MACE-MPA-0 (machine-learned potential) gives NbRu2Al in #123 (+2.4% [100] uniaxial strain, lateral dimensions fixed) an energy relative to the unstrained cell of 10.63 meV/atom and a uniaxial stress, positive in tension of 9.139 GPa. PET-OMAD-S (machine-learned potential) predicts that Si4C in #8 (ε_biax = +1% in the (0001) plane, all other strains zero) has an energy relative to the unstrained cell of 2.270 meV/atom and a mean in-plane stress, positive in tension of 2.239 GPa. RPBE+D3 predicts that cubic CsPbF3 in Pm-3m (remark: doubtful) has a hole mass (harmonic mean over directions) of 0.340 m_e. LDA gives GaSbSeTe2 in #160 a lowest optical phonon at the zone centre (negative if imaginary) of 34.58 cm⁻¹. GGA-PBE predicts that Ni6InAs in P4/mmm has a lowest optical phonon at the zone centre (negative if imaginary) of 116.8 cm⁻¹. GGA-PBE gives ordered Sc0.5Ga0.5N in #160 a lowest optical phonon at the zone centre (negative if imaginary) of 126.3 cm⁻¹, a mean electronic relative permittivity of 6.711, a long-wavelength refractive index (mean over directions) of 2.591 and a birefringence (extraordinary less ordinary index) of -0.081. GFN1-xTB (tight binding) predicts that PbSi2N4 in Pm (at 10 GPa) (remark: doubtful) has a hole mass (harmonic mean over directions) of 2.624 m_e. GGA-PBEsol gives a sheet of ZnFePBr (remark: not the ground state) a magnetic moment of 0.71 μB/atom. PBE+U predicts that KCo3F10 in #28 has a volume of 12.6 Å³/atom. PET-MAD-S 1.6 (machine-learned potential) predicts that ordered Ga0.25Al0.75As in #38 (ε_biax = +2.4% in the (100) plane, all other strains zero) (remark: without LO-TO splitting) has a highest zone-center phonon of 363 cm-1. GGA-PBEsol predicts that TiMg in P-6m2 has a volume of 18.5 Å³/atom. As measured, NiO (R-3m) has a highest zone-centre phonon of 398.6 cm⁻¹ (295 K, infrared reflectivity). LDA gives nickelous oxide in #131 (remark: without LO-TO splitting) a highest zone-center phonon of 694 cm-1. PBE0@PBE gives LaYAl2O6 in R32 (-1.2% biaxial strain in the (0001) plane) a calculated band gap of 7.29 eV. PBE0@PBE predicts that Sn3S2Se4 in #12 (+1% isotropic strain within the (100) plane) has a calculated band gap of 1.83 eV. r²SCAN predicts that YScAlInN4 in Cm (-1.2% uniaxial strain along [001]) has a lattice constant a of 10.64 Å, a lattice constant b of 3.183 Å, a lattice constant c of 5.714 Å, a density of 5.735 g/cm³, a mean distance to the nearest neighbour of 2.137 Å and a shortest distance from Al to its first shell of neighbours of 1.946 Å. GGA-PBEsol gives GeSiO4 in P-421m (+1% biaxial strain in the (001) plane) an electron effective mass of 0.34 m_e.